Q: What does PBEsol give for rhombohedral MoTiC [R3m, #160]?
A: The heat of formation is -0.47 eV/atom.

Q: What does LDA give for trigonal VTaCN [P3m1, #156] (keeping the TaNbCN lattice)?
A: The net spin moment is 0.00 μ_B/atom.

Task: estimate the r²SCAN result for tetragonal RuLaC [P4/nmm, #129].
Answer: lowest ω$_{opt}$(Γ) (< 0 if imaginary) 40.66 cm^-1

Task: estimate the PBEsol result for defect chalcopyrite CdGa2S4 [I-4] (at 1.5 GPa).
Answer: electron effective mass m* 0.21 m_0
In experiments on CdGa2S4 (I-4) at ambient pressure, the electron mass is 0.19 m_e (single crystal, in the basal plane, 10 K, analysis of measured exciton spectra).

Q: What does PBEsol give for hexagonal MoAlC$_2$ [P-6m2, #187]?
A: The transverse elastic wave velocity in the polycrystal is 4.123 km s⁻¹ and the Debye temperature Θ$_D$ from the average sound velocity is 611.8 K.

Task: estimate the PBEsol result for hcp Tl (1 GPa) (remark: without LO-TO splitting).
Answer: highest Γ-point phonon frequency 94 cm^-1

Q: What does r²SCAN give for Ti2TaAl5 [P4/mmm]?
A: The atomic volume is 15.9 Å³ per atom.

Q: What does HSE06@PBE give for cubic BaF$_2$ [Fm-3m, #225]?
A: The calculated bandgap is 8.95 eV.
In experiments on it, the band gap is 10.59 eV.

Q: What does PBEsol give for cubic IrAg$_3$ [Pm-3m, #221]?
A: The density of electronic states g(E) within roughly 0.4 eV on either side of the Fermi level is 0.764 states/eV per atom, the max. Γ phonon freq. (computed cell) is 196.5 cm^-1 and the ΔE$_{mix}$ vs. Fm-3m Ir and Fm-3m Ag is 414.3 meV/atom.

Task: estimate the PET-OMat-S (machine-learned potential) result for NaCl-type YS (remark: without LO-TO splitting).
Answer: highest Γ-point phonon frequency 282 cm^-1

Q: What does GW (G₀W₀@PBE) give for trigonal Al$_2$InN$_3$ [P3m1, #156]?
A: The calculated bandgap is 2.26 eV.

Task: estimate the GW (G₀W₀@PBE) result for rhombohedral AlBP$_2$ [R3m, #160] (+2% [11-20] uniaxial strain).
Answer: calculated bandgap 1.14 eV

Q: What does r²SCAN give for B2 AlRh [Pm-3m, #221]?
A: The electron-phonon resistivity at 300 K is 4.2 μΩ·cm.

Q: What does LDA give for graphite (C) [P63/mmc]?
A: The atomic volume is 8.7 Å³ per atom.
Experiment gives it a volume of 8.82 Å³/atom (diffraction).

Q: What does PBEsol give for cubic SnPd$_2$Li [Fm-3m, #225] (remark: without LO-TO splitting)?
A: The highest Γ-point phonon frequency is 359 cm^-1.

Q: What does PBEsol give for tetragonal HfTiC$_2$ [I4$_1$/amd, #141]?
A: The bulk modulus is 253 GPa.

Task: estimate the PET-OMAD-S (machine-learned potential) result for rhombohedral TiBaF$_6$ [R-3m, #166].
Answer: atomic volume 14.2 Å³ per atom

Task: estimate the PBEsol result for trigonal SnGaSrH [P3m1, #156].
Answer: atomic volume 21.2 Å³ per atom
Measurements on it find a volume of 22.59 Å³/atom (diffraction).

Q: What does HSE06@PBE give for trigonal Mg$_2$CaN$_2$ [P-3m1, #164]?
A: The calculated bandgap is 3.27 eV.
As measured, it has a band gap of 3.2 eV (trigonal P-3m1, powder, 300 K, diffuse reflectance).

Task: estimate the PBEsol result for TaWRuC [P-6m2].
Answer: bulk modulus 304 GPa

Q: What does PET-MAD-S 1.6+D3(BJ) (machine-learned potential) give for orthorhombic LiNa$_2$F$_3$ [Immm, #71]?
A: The arithmetic mean of the Voigt and Reuss shear moduli is 36.71 GPa, the Hill Young's modulus E$_H$ is 91.61 GPa, the max. Γ phonon freq. (computed cell) is 379.9 cm^-1, the Poisson's ratio (Voigt–Reuss–Hill average) is 0.248, the longitudinal wave velocity of the polycrystalline aggregate is 6.189 km s⁻¹ and the transverse elastic wave velocity in the polycrystal is 3.585 km s⁻¹.

Q: What does PBEsol give for α-Zr [P6$_3$/mmc, #194] (+1.2% [11-20] uniaxial strain)?
A: The average lateral strain is -0.434 %.

Task: estimate the LDA result for tetragonal Zr$_2$TiN$_3$ [I4/mmm, #139].
Answer: atomic volume 10.9 Å³ per atom

Task: estimate the PBE+D4 result for w-AlN (under biaxial strain of +0.5% in the (0001) plane).
Answer: atomic volume 10.5 Å³ per atom
Experimentally, unstrained AlN (P63mc) has a volume of 10.43 Å³/atom (diffraction).